{"compound": "TiTa2NbC4", "space_group": "C2/m", "system": "-1% uniaxial strain along [100]", "method": "r2SCAN", "cell length a [Å]": 10.31, "unit-cell edge length b [Å]": 3.151, "c lattice constant [Å]": 5.450, "ρ_calc [g/cm3]": 10.49, "avg. NN distance rNN [Å]": 2.200, "shortest C–neighbor distance in the first coordination shell [Å]": 2.191}
{"compound": "La4N3F3", "space_group": "P2/m", "system": "-1.5% (001) biaxial strain", "method": "PBE", "cell length a [Å]": 6.394, "unit-cell edge length b [Å]": 3.867, "c lattice constant [Å]": 7.233, "ρ_calc [g/cm3]": 6.082, "avg. NN distance rNN [Å]": 2.442, "shortest La–neighbor distance in the first coordination shell [Å]": 2.281}
{"compound": "Pb4Mg4S7Se", "space_group": "Cm", "system": "+0.5% (100) biaxial strain", "method": "PBEsol", "cell length a [Å]": 16.47, "unit-cell edge length b [Å]": 8.684, "c lattice constant [Å]": 6.041, "ρ_calc [g/cm3]": 4.726, "avg. NN distance rNN [Å]": 2.566, "shortest Mg–neighbor distance in the first coordination shell [Å]": 2.443}
{"compound": "WTeS", "system": "sheet", "method": "PBEsol", "cell length a [Å]": 3.315, "unit-cell edge length b [Å]": 5.666, "avg. NN distance rNN [Å]": 2.495, "thickness excluding van der Waals radii [Å]": 3.885}
{"compound": "Ti3VO8", "space_group": "Cmmm", "system": "-1.2% (100) biaxial strain", "method": "PBEsol", "cell length a [Å]": 6.491, "unit-cell edge length b [Å]": 6.416, "c lattice constant [Å]": 5.758, "ρ_calc [g/cm3]": 4.467, "avg. NN distance rNN [Å]": 1.912, "shortest Ti–neighbor distance in the first coordination shell [Å]": 1.931}
{"compound": "Rb4FeSbCl12", "space_group": "P4/mmm", "system": "-3% (001) biaxial strain", "method": "PBE", "cell length a [Å]": 7.044, "c lattice constant [Å]": 10.97, "ρ_calc [g/cm3]": 2.882, "avg. NN distance rNN [Å]": 2.631, "shortest Cl–neighbor distance in the first coordination shell [Å]": 2.390, "longest Cl bond length in the first coordination shell [Å]": 2.448}
{"compound": "Mn2HgCd", "space_group": "Fm-3m", "method": "PBE", "cell length a [Å]": 6.586, "ρ_calc [g/cm3]": 9.830, "avg. NN distance rNN [Å]": 2.852}
{"compound": "CdHgTe2", "space_group": "P-4m2", "method": "PBE", "cell length a [Å]": 4.700, "c lattice constant [Å]": 6.625, "ρ_calc [g/cm3]": 6.447, "avg. NN distance rNN [Å]": 2.872}
{"compound": "SrCd2Sb2", "space_group": "P-3m1", "expt.": "a = 4.709, c = 7.822 Å (diffraction)", "method": "PBE", "cell length a [Å]": 4.793, "c lattice constant [Å]": 7.893, "ρ_calc [g/cm3]": 5.880, "avg. NN distance rNN [Å]": 3.015}
{"compound": "Ga5AlN6", "space_group": "P31m", "system": "+1.5% biaxial strain in the (0001) plane", "method": "PBEsol", "cell length a [Å]": 5.571, "c lattice constant [Å]": 5.118, "ρ_calc [g/cm3]": 5.549, "avg. NN distance rNN [Å]": 1.936, "shortest Al–neighbor distance in the first coordination shell [Å]": 1.901, "longest Al bond length in the first coordination shell [Å]": 1.911}
{"compound": "Hf2N2S", "space_group": "P-3m1", "method": "PBEsol", "cell length a [Å]": 3.553, "c lattice constant [Å]": 6.344, "ρ_calc [g/cm3]": 9.983, "avg. NN distance rNN [Å]": 2.235}
{"compound": "δ-MoN", "space_group": "P63mc", "expt.": "a = 5.725, c = 5.608 Å (hexagonal, superstructure cell with doubled axes); MoN (hexagonal): density = 9.2 g/cm³ (298 K)", "method": "LDA", "cell length a [Å]": 5.660, "c lattice constant [Å]": 5.597, "ρ_calc [g/cm3]": 9.406, "avg. NN distance rNN [Å]": 2.124}
{"compound": "MnWO4", "space_group": "P2/c", "system": "+1.5% biaxial strain in the (100) plane", "expt.": "MnWO4 (monoclinic wolframite, P2/c): a = 4.823, b = 5.753, c = 4.992 Å (1.5 K, diffraction, on the paper's own axes); unstrained MnWO4 (huebnerite, P2/c): density = 7.12 g/cm³", "method": "PBEsol", "cell length a [Å]": 4.675, "unit-cell edge length b [Å]": 5.808, "c lattice constant [Å]": 5.051, "ρ_calc [g/cm3]": 7.335, "avg. NN distance rNN [Å]": 1.893, "shortest W–neighbor distance in the first coordination shell [Å]": 1.808}
{"compound": "NbSnSe2Te2", "space_group": "P2/m", "system": "-4.5% biaxial strain in the (001) plane", "method": "PBE+D3(BJ)", "cell length a [Å]": 5.842, "unit-cell edge length b [Å]": 3.509, "c lattice constant [Å]": 7.260, "ρ_calc [g/cm3]": 6.975, "avg. NN distance rNN [Å]": 2.675, "shortest Te–neighbor distance in the first coordination shell [Å]": 2.778}
{"compound": "4H-SiC", "system": "-0.75% (0001) biaxial strain", "expt.": "unstrained SiC (4H, P63mc): a = 3.073, c = 10.115 Å, density = 3.2 g/cm³", "method": "PBE", "cell length a [Å]": 3.071, "c lattice constant [Å]": 10.14, "ρ_calc [g/cm3]": 3.215, "avg. NN distance rNN [Å]": 1.884, "shortest C–neighbor distance in the first coordination shell [Å]": 1.883, "longest C bond length in the first coordination shell [Å]": 1.903}
{"compound": "AlB3N2P2", "space_group": "P3m1", "system": "at 0.5 GPa", "method": "PBE+D3(BJ)", "cell length a [Å]": 2.699, "c lattice constant [Å]": 12.25, "ρ_calc [g/cm3]": 3.209, "avg. NN distance rNN [Å]": 1.731, "shortest B–neighbor distance in the first coordination shell [Å]": 1.546, "longest B bond length in the first coordination shell [Å]": 1.639}